Formula, Space group, Case, Theory, Remark, Result, measured
AlGa3N3As, #156, -, DFT-LDA, -, ΔHf -0.6 eV atom⁻¹, -
wurtzite mercury(II) selenide, -, -, r2SCAN meta-GGA, -, V/N 30 Å³/atom, HgSe (F-43m): volume 28.15 Å³/atom (diffraction)
15R-zinc monosulfide, #160, at 6 GPa, Stillinger-Weber (force field), -, V/N 19 Å³/atom, "ZnS (15-layer polytype, R3m) at ambient pressure: volume 19.85 Å³/atom (diffraction)"
PbSiCSn, #156, at the lattice parameters of GeSiCSn, optB88-vdW, -, calculated band-gap energy 0.0 eV, -
ordered Ca0.5Sr0.5O2, #97, +3% strain applied along the [001] axis, vdW-DF2, -, V/N 14 Å³/atom, -
ZrSiC2, #156, -, DFT (PBEsol), doubtful, effective mass of electrons 0.82 m0, -
SnMg2SiO6, #146, "biaxial ε∥ = +0.75%, (10-10) plane", MACE-MPA-0+D3(BJ) (machine-learned potential), -, E_strained − E_unstrained 1.111 meV/atom; mean in-plane normal stress in the tension-positive convention 2.308 GPa, -
Al2InP2As, #44, -, DFT (PBEsol), -, calculated band-gap energy 1.3 eV, -
Cd4As2Se, P-6m2, -, r²SCAN+D4, doubtful: it includes the strain energy of another functional's geometry, ΔHf -0.2 eV atom⁻¹, -
bayerite H3AlO3, -, -, PBE+D3(BJ), -, calculated band-gap energy 5.6 eV, -
L12 PtPd3, #221, at the lattice parameters of Pd3Fe, DFT (PBE), -, incompressibility 237 GPa, -
TaWS4, P-6m2, -, DFT-LDA, -, ΔHf -1.2 eV atom⁻¹, -
AlGa3As3Sb, #6, -, GFN1-xTB (tight binding), -, θD from the mean sound velocity 248.5 K, -
CdI2-type cobaltous bromide, -, -, rVV10, without LO-TO splitting, highest optical phonon frequency at Γ 175 cm^-1, -
MoTi2ZrN4, #160, -, PET-MAD-S 1.6 (machine-learned potential), -, arithmetic mean of the Voigt and Reuss shear moduli 117.8 GPa; E_VRH 304.7 GPa; elastic stiffness c11 377.7 GPa; elastic stiffness c12 140.5 GPa; elastic stiffness c13 203.2 GPa; elastic stiffness c33 364.9 GPa, -
rhombohedral gallium(III) fluoride, -, at the lattice parameters of AlF3, DFT (PBEsol), without LO-TO splitting, highest optical phonon frequency at Γ 656 cm^-1, -
γ-TiCu, P4/nmm, at 1.5 GPa, EAM (force field), -, lowest zone-center optical phonon frequency (negative if imaginary) 170.6 cm^-1, -
high quartz (silicon(IV) oxide), -, +0.5% strain applied along the [0001] axis, vdW-DF2, -, V/N 14 Å³/atom, unstrained SiO2 (P6222): volume 13.23 Å³/atom (diffraction)
SnSi3C2Ge2, #8, "biaxial ε∥ = +1%, (001) plane", DFT-LDA, -, electronic density of states near the Fermi level (within about 0.2 eV) 0.047 states/eV per atom, -
β-tritin tetranitride, #176, -0.75% strain applied along the [11-20] axis, DFT (PBE), -, mean transverse strain ε_trans 0.275 %, -
TaNbMo2, Imm2, -, DFT (PBEsol), -, V/N 16 Å³/atom, -
WSeO6, #99, -, MACE-MPA-0 (machine-learned potential), without LO-TO splitting, highest optical phonon frequency at Γ 905 cm^-1, -
RuCdPAs, #160, -, DFT-LDA, -, electronic density of states near the Fermi level (within about 0.2 eV) 0.715 states/eV per atom; mean Fermi velocity ⟨vF⟩ 4.154 10⁵ m/s, -
cassiterite (tin(IV) oxide), -, -, DFT (PBEsol), without LO-TO splitting, highest optical phonon frequency at Γ 733 cm^-1, "highest zone-centre phonon 782 cm⁻¹ (rutile, single crystal, B2g, Raman active)"
Sr2MgWO6, I4/m, +1% biaxial strain in the (001) plane, PET-OMat-S (machine-learned potential), without LO-TO splitting, highest optical phonon frequency at Γ 806 cm^-1, "unstrained Sr2MgWO6 (I4/m): highest zone-centre phonon 857 cm⁻¹ (powder, Raman)"
Fe4N, Pm-3m, -, vdW-DF-C09, -, V/N 10 Å³/atom, Fe4N (P-43m): volume 10.89 Å³/atom (diffraction)
Fe3Ge, #221, -, PET-OMat-S (machine-learned potential), -, V/N 12 Å³/atom, Fe3Ge (P63/mmc): volume 12.21 Å³/atom (diffraction)
MgZn2O3, P-3m1, at 9 GPa, rigid-ion Morse (force field), -, V/N 9 Å³/atom, -
SnIn2Ag, #65, -, PET-OMat-S (machine-learned potential), doubtful: it relaxed to a cell whose proportions differ from the given one's by over 8%, lowest zone-center optical phonon frequency (negative if imaginary) -41.28 cm^-1, -
Sn6O, P-31c, -, DFT (PBEsol), -, electronic density of states near the Fermi level (within about 0.4 eV) 0.485 states/eV per atom, -
mercury thioindate, #82, -, PET-OMat-S (machine-learned potential), -, ΔHf -0.5 eV atom⁻¹, -
Cs2AlGaS4, C2, -2.4% biaxial strain in the (001) plane, PET-OMat-S (machine-learned potential), -, V/N 32 Å³/atom, -